{"formula": "Zn5Se2Te3", "sg": "R3m", "case": "+1% biaxial strain in the (10-10) plane", "xc": "PBE", "lattice constant c [Å]": 52.48, "density ρ [g cm⁻³]": 5.248, "mean nearest-neighbour distance [Å]": 2.577, "smallest first-neighbour distance of tellurium [Å]": 2.640, "maximum first-shell bond length around tellurium [Å]": 2.691, "strain perpendicular to the (10-10) plane [%]": -0.745}
{"formula": "CrNbS2O10", "sg": "P4, no. 75", "case": "+3% uniaxial strain along [100]", "xc": "PBEsol", "lattice constant c [Å]": 3.807, "density ρ [g cm⁻³]": 3.775, "mean nearest-neighbour distance [Å]": 1.581, "smallest first-neighbour distance of niobium [Å]": 1.895, "maximum first-shell bond length around niobium [Å]": 2.082, "average Poisson strain [%]": -0.292}
{"formula": "La2ScAlO6", "sg": "I4/m, no. 87", "case": "+0.5% biaxial strain in the (100) plane", "xc": "PBEsol", "lattice constant c [Å]": 7.891, "density ρ [g cm⁻³]": 6.207, "mean nearest-neighbour distance [Å]": 2.035, "smallest first-neighbour distance of scandium [Å]": 2.051, "maximum first-shell bond length around scandium [Å]": 2.074, "strain perpendicular to the (100) plane [%]": -0.380}
{"formula": "BaCuIrAs2", "sg": "I-4m2, no. 119", "xc": "PBE", "remark": "doubtful", "lattice constant c [Å]": 12.32}
{"formula": "GeSi4", "sg": "R3m, no. 160", "case": "+2% biaxial strain in the (10-10) plane", "xc": "PBEsol", "lattice constant c [Å]": 48.35, "density ρ [g cm⁻³]": 2.906, "mean nearest-neighbour distance [Å]": 2.377, "smallest first-neighbour distance of germanium [Å]": 2.389, "maximum first-shell bond length around germanium [Å]": 2.438, "strain perpendicular to the (10-10) plane [%]": -1.003}
{"formula": "HfZr2TiO8", "sg": "I-42m, no. 121", "case": "-1.5% uniaxial strain along [100]", "xc": "r²SCAN", "lattice constant c [Å]": 10.44, "density ρ [g cm⁻³]": 6.812, "mean nearest-neighbour distance [Å]": 1.975, "smallest first-neighbour distance of zirconium [Å]": 2.044, "maximum first-shell bond length around zirconium [Å]": 2.053, "average Poisson strain [%]": 0.435}
{"formula": "Pb3HfTi2O9", "sg": "P-3m1, no. 164", "case": "-1% biaxial strain in the (10-10) plane", "xc": "PBE", "lattice constant c [Å]": 6.998, "density ρ [g cm⁻³]": 8.802, "mean nearest-neighbour distance [Å]": 2.105, "smallest first-neighbour distance of hafnium [Å]": 2.076, "maximum first-shell bond length around hafnium [Å]": 2.084, "strain perpendicular to the (10-10) plane [%]": 0.608}
{"formula": "trilayer nickelate La438", "case": "-1% biaxial strain in the (100) plane", "xc": "PBE", "lattice constant c [Å]": 26.06, "density ρ [g cm⁻³]": 6.975, "mean nearest-neighbour distance [Å]": 2.149, "smallest first-neighbour distance of lanthanum [Å]": 2.354, "maximum first-shell bond length around lanthanum [Å]": 2.638, "strain perpendicular to the (100) plane [%]": 0.713, "expt.": "unstrained La4Ni3O8 (I4/mmm): a = 3.971, c = 26.106 Å (diffraction)"}
{"formula": "RuCo2NiSi8", "sg": "R3m, no. 160", "case": "-2% biaxial strain in the (10-10) plane", "xc": "PBE", "lattice constant c [Å]": 37.90, "density ρ [g cm⁻³]": 5.242, "mean nearest-neighbour distance [Å]": 2.299, "smallest first-neighbour distance of silicon [Å]": 2.241, "maximum first-shell bond length around silicon [Å]": 2.809, "strain perpendicular to the (10-10) plane [%]": 2.352}
{"formula": "cesium lead iodide", "sg": "I4/mcm, no. 140", "case": "+1.2% uniaxial strain along [100]", "xc": "PBEsol", "lattice constant c [Å]": 12.68, "density ρ [g cm⁻³]": 5.072, "mean nearest-neighbour distance [Å]": 3.304, "smallest first-neighbour distance of iodine [Å]": 3.158, "maximum first-shell bond length around iodine [Å]": 3.171, "average Poisson strain [%]": -0.454}
{"formula": "α-LiH2N", "case": "-1.5% biaxial strain in the (110) plane", "xc": "r²SCAN", "lattice constant c [Å]": 10.12, "density ρ [g cm⁻³]": 1.245, "mean nearest-neighbour distance [Å]": 1.280, "smallest first-neighbour distance of hydrogen [Å]": 1.018, "maximum first-shell bond length around hydrogen [Å]": 1.020, "strain perpendicular to the (110) plane [%]": 0.927, "expt.": "unstrained LiH2N (I-4): density = 1.18 g/cm³ (given as specific gravity); unstrained LiH2N (tetragonal, I-4): a = 5.034, c = 10.256 Å"}
{"formula": "CdAl4", "sg": "R-3m, no. 166", "case": "+2% uniaxial strain along [11-20]", "xc": "PBEsol", "lattice constant c [Å]": 35.86, "density ρ [g cm⁻³]": 4.202, "mean nearest-neighbour distance [Å]": 2.828, "smallest first-neighbour distance of aluminum [Å]": 2.804, "maximum first-shell bond length around aluminum [Å]": 3.081, "average Poisson strain [%]": -0.884}
{"formula": "AlB5N5P", "sg": "Cm", "xc": "PBE+D3(BJ)", "remark": "doubtful", "lattice constant c [Å]": 10.38}
{"formula": "Sn2GeSiO8", "sg": "I-4, no. 82", "case": "-0.8% biaxial strain in the (110) plane", "xc": "PBEsol", "lattice constant c [Å]": 10.61, "density ρ [g cm⁻³]": 6.447, "mean nearest-neighbour distance [Å]": 1.784, "smallest first-neighbour distance of tin [Å]": 2.060, "maximum first-shell bond length around tin [Å]": 2.248, "strain perpendicular to the (110) plane [%]": 0.800}
{"formula": "LiSc2Ga2", "sg": "P4/mbm, no. 127", "case": "-1.2% biaxial strain in the (100) plane", "xc": "r²SCAN", "lattice constant c [Å]": 4.061, "density ρ [g cm⁻³]": 4.131, "mean nearest-neighbour distance [Å]": 2.699, "smallest first-neighbour distance of scandium [Å]": 2.797, "maximum first-shell bond length around scandium [Å]": 3.634, "strain perpendicular to the (100) plane [%]": 1.125}
{"formula": "tetrataenite (NiFe)", "case": "-0.5% uniaxial strain along [100]", "xc": "PBE", "lattice constant c [Å]": 3.585, "density ρ [g cm⁻³]": 8.435, "mean nearest-neighbour distance [Å]": 2.502, "smallest first-neighbour distance of nickel [Å]": 2.502, "maximum first-shell bond length around nickel [Å]": 2.522, "average Poisson strain [%]": 0.118, "expt.": "unstrained NiFe (tetrataenite, P4/mmm): a = 2.533, c = 3.582 Å (X-ray diffraction), density = 8.275 g/cm³ (calculated from cell)"}
{"formula": "Ag2ZnO4", "sg": "I41/amd, no. 141", "xc": "PBEsol", "remark": "doubtful", "lattice constant c [Å]": 10.88}
{"formula": "lithium gallate", "sg": "R3m, no. 160", "xc": "PBEsol", "remark": "doubtful", "lattice constant c [Å]": 15.57}
{"formula": "TiNb2MoCo8", "sg": "P-4m2, no. 115", "case": "-1% biaxial strain in the (100) plane", "xc": "PBE", "lattice constant c [Å]": 6.611, "density ρ [g cm⁻³]": 9.045, "mean nearest-neighbour distance [Å]": 2.462, "smallest first-neighbour distance of niobium [Å]": 2.700, "maximum first-shell bond length around niobium [Å]": 2.917, "strain perpendicular to the (100) plane [%]": 0.766}
{"formula": "D022 NbPd3", "case": "+1.6% biaxial strain in the (100) plane", "xc": "r²SCAN", "lattice constant c [Å]": 8.157, "density ρ [g cm⁻³]": 11.05, "mean nearest-neighbour distance [Å]": 2.756, "smallest first-neighbour distance of niobium [Å]": 2.756, "maximum first-shell bond length around niobium [Å]": 2.854, "strain perpendicular to the (100) plane [%]": -2.010, "expt.": "unstrained NbPd3 (I4/mmm): a = 3.895, c = 7.913 Å (diffraction)"}
{"formula": "TiPdZn2", "sg": "P4/mmm, no. 123", "case": "+0.8% biaxial strain in the (100) plane", "xc": "PBEsol", "lattice constant c [Å]": 6.470, "density ρ [g cm⁻³]": 8.199, "mean nearest-neighbour distance [Å]": 2.629, "smallest first-neighbour distance of palladium [Å]": 2.596, "maximum first-shell bond length around palladium [Å]": 2.596, "strain perpendicular to the (100) plane [%]": -1.295}
{"formula": "In3AlO6", "sg": "R3, no. 146", "case": "-2.4% biaxial strain in the (10-10) plane", "xc": "PBE", "lattice constant c [Å]": 13.92, "density ρ [g cm⁻³]": 6.670, "mean nearest-neighbour distance [Å]": 1.991, "smallest first-neighbour distance of oxygen [Å]": 1.893, "maximum first-shell bond length around oxygen [Å]": 2.331, "strain perpendicular to the (10-10) plane [%]": 2.071}
{"formula": "LuNbC2", "sg": "R-3m, no. 166", "xc": "PBEsol", "remark": "doubtful", "lattice constant c [Å]": 16.26, "mean bond length between the Lu site and its 6 nearest neighbours [Å]": 2.384}
{"formula": "CdIn4As4S", "sg": "R3m, no. 160", "case": "+0.5% biaxial strain in the (10-10) plane", "xc": "r²SCAN", "lattice constant c [Å]": 52.76, "density ρ [g cm⁻³]": 5.331, "mean nearest-neighbour distance [Å]": 2.605, "smallest first-neighbour distance of arsenic [Å]": 2.613, "maximum first-shell bond length around arsenic [Å]": 2.670, "strain perpendicular to the (10-10) plane [%]": -0.394}